Computed values

At the hybrid DFT (HSE06) level, silver dimolybdate in P1̄ (-1% isotropic strain within the (100) plane) shows a lattice constant a of 6.065 Å, a lattice constant b of 7.657 Å, a lattice constant c of 7.619 Å, a density of 5.511 g/cm³, a mean distance to the nearest neighbour of 1.859 Å and a shortest distance from O to its first shell of neighbours of 1.694 Å. Experiment gives Ag2Mo2O7 (P-1) a = 6.097, b = 7.507, c = 7.678 Å (295 K, powder XRD, on the paper's own axes).

At the r2SCAN+D3(BJ) level, C₁₃H₁₀N₄O₅ in C2 (at 0.5 GPa) shows a lattice constant a of 20.21 Å, a lattice constant b of 4.700 Å, a lattice constant c of 6.583 Å, a density of 1.696 g/cm³, a mean distance to the nearest neighbour of 1.147 Å and a shortest distance from O to its first shell of neighbours of 1.223 Å. As measured, C13H10N4O5 (C2) has a = 20.95, b = 4.712, c = 6.715 Å (single crystal, single-crystal X-ray diffraction, on the paper's own axes).

At the DFT-PBEsol level, Ge₄Si₇Sn in Cm (-2% isotropic strain within the (010) plane) shows a lattice constant a of 14.38 Å, a lattice constant b of 3.986 Å, a lattice constant c of 9.259 Å, a density of 3.944 g/cm³, a mean distance to the nearest neighbour of 2.369 Å and a shortest distance from Si to its first shell of neighbours of 2.310 Å.

According to DFT (r2SCAN), AgCl₆Fr₂ in Fm3̄m has a lattice constant a of 10.40 Å, a density of 4.529 g/cm³, a mean distance to the nearest neighbour of 2.711 Å, a shortest distance from Cl to its first shell of neighbours of 2.434 Å and a longest distance from Cl to its first shell of neighbours of 2.434 Å.